{"formula": "AgCu4Sn", "sg": "F-43m, No. 216", "xc": "SevenNet-l3i5 (machine-learned potential)", "longitudinal speed of sound in a polycrystal [km/s]": 4.032, "transverse speed of sound in a polycrystal [km/s]": 1.658, "elastic Debye temperature [K]": 228.8}
{"formula": "Cd4HgZnTe6", "sg": "P3m1", "case": "+3% uniaxial strain along [0001], other dimensions held", "xc": "HSE", "mean distance to the nearest neighbour [Å]": 2.822, "shortest distance from Te to its first shell of neighbours [Å]": 2.717, "longest distance from Te to its first shell of neighbours [Å]": 2.896}
{"formula": "In5GaAlP7", "sg": "R3m, No. 160", "xc": "SG4", "remark": "doubtful: it includes the strain energy of another functional's geometry", "energy of formation [eV per atom]": -0.21}
{"formula": "Ni6CuGe", "sg": "P-6m2, No. 187", "xc": "LDA", "net moment [μB per atom]": 0.14}
{"formula": "Ta8CoPd3", "sg": "P4/mmm, No. 123", "xc": "r²SCAN", "remark": "doubtful: it includes the strain energy of another functional's geometry", "energy of formation [eV per atom]": -0.15}
{"formula": "BaLaAl2O6", "sg": "P4/mmm, No. 123", "xc": "PET-OMat-S (machine-learned potential)", "shear modulus (Hill average) [GPa]": 78.68, "Young's modulus (Hill average) [GPa]": 203.4, "elastic constant C11 [GPa]": 230.5, "elastic constant C12 [GPa]": 134.2, "elastic constant C13 [GPa]": 122.5, "elastic constant C33 [GPa]": 254.3}
{"formula": "TiVPtSe6", "sg": "Cm, No. 8", "xc": "MS-B86bl", "remark": "doubtful: it includes the strain energy of another functional's geometry", "energy of formation [eV per atom]": -0.67}
{"formula": "LaZnGa3", "sg": "I-4m2, No. 119", "case": "+5.4% shear strain between [100] and [001]", "xc": "rSCAN", "density of states within about 0.2 eV of the Fermi level [states/eV per atom]": 0.227}
{"formula": "Al2GeSe", "sg": "I-42d, No. 122", "case": "-1.6% biaxial strain in the (001) plane", "xc": "r2SCAN+D3(BJ)", "hole mass (harmonic mean over directions) [m_e]": 0.472, "energy relative to the unstrained cell [meV/atom]": 4.052, "mean in-plane stress, positive in tension [GPa]": -1.718}
{"formula": "Li3RhH6", "sg": "C2/m", "xc": "GGA-PBEsol", "hole mass (harmonic mean over directions) [m_e]": 0.486}
{"formula": "Sn5Pb3Si2", "sg": "Imm2, No. 44", "xc": "r²SCAN", "volume [Å³ per atom]": 33.7}
{"formula": "VPO5", "sg": "P4/nmm, No. 129", "xc": "TPSS", "hole mass (harmonic mean over directions) [m_e]": 2.021, "median energy of the optical transitions [eV]": 6.143}
{"formula": "TaRu8", "sg": "I4/mmm, No. 139", "case": "-0.5% uniaxial strain along [001]", "xc": "GGA-PBEsol", "density of states within about 0.2 eV of the Fermi level [states/eV per atom]": 1.104, "energy relative to the unstrained cell [meV/atom]": 0.343, "uniaxial stress, positive in tension [GPa]": -1.589}
{"formula": "CdZn5S6", "sg": "R3, No. 146", "case": "+4.5% uniaxial strain along [11-20], other dimensions held", "xc": "r²SCAN", "mean electron mass [electron masses]": 0.18}
{"formula": "N", "sg": "P-1, No. 2", "xc": "HSE06+D3(BJ)", "mean electron mass [electron masses]": 1.21}
{"formula": "Cs2Pb2AsP", "sg": "R3m, No. 160", "xc": "HSE", "lattice constant a [Å]": 4.310, "lattice constant c [Å]": 41.36, "density [g/cm³]": 5.885, "mean distance to the nearest neighbour [Å]": 3.020}
{"formula": "La2Ag3Ni", "sg": "Pmm2, No. 25", "xc": "HSE", "volume [Å³ per atom]": 24.0}
{"formula": "USb", "sg": "Fm-3m, No. 225", "xc": "HSE", "volume [Å³ per atom]": 32.5, "measured": "volume 29.85 Å³/atom (diffraction)"}
{"formula": "MoP2", "sg": "Cmc21, No. 36", "case": "+0.75% uniaxial strain along [100]", "xc": "r²SCAN", "lattice constant a [Å]": 3.186, "lattice constant b [Å]": 11.18, "lattice constant c [Å]": 4.991, "density [g/cm³]": 5.897, "mean distance to the nearest neighbour [Å]": 2.268, "shortest distance from P to its first shell of neighbours [Å]": 2.159, "measured": "MoP2 (Cmc21): a = 3.145, b = 11.184, c = 4.984 Å (X-ray powder diffraction, on the paper's own axes)"}
{"formula": "In3B2SbAs4", "sg": "Imm2, No. 44", "xc": "GGA-PBEsol", "energy of formation [eV per atom]": 0.21}
{"formula": "InCdTiCl6", "sg": "P312, No. 149", "xc": "GGA-PBEsol", "bulk modulus [GPa]": 20}
{"formula": "PbO2", "sg": "Fm-3m", "case": "at 1.5 GPa", "xc": "rSCAN", "density of states within about 0.2 eV of the Fermi level [states/eV per atom]": 0.240, "mean Fermi velocity [10⁵ m/s]": 2.135}
{"formula": "B-Ta2O5", "sg": "C2/c", "case": "+1.5% biaxial strain in the (001) plane", "xc": "evGW0@r2SCAN", "theoretical band gap [eV]": 4.79, "measured": "unstrained Ta2O5 (phase not stated): band gap 4.1 eV (approximate value)"}
{"formula": "Rb2Sn2PBi", "sg": "P3m1, No. 156", "xc": "TASK", "remark": "doubtful: the gap is so narrow that the bands may be inverted", "mean electron mass [electron masses]": 0.27}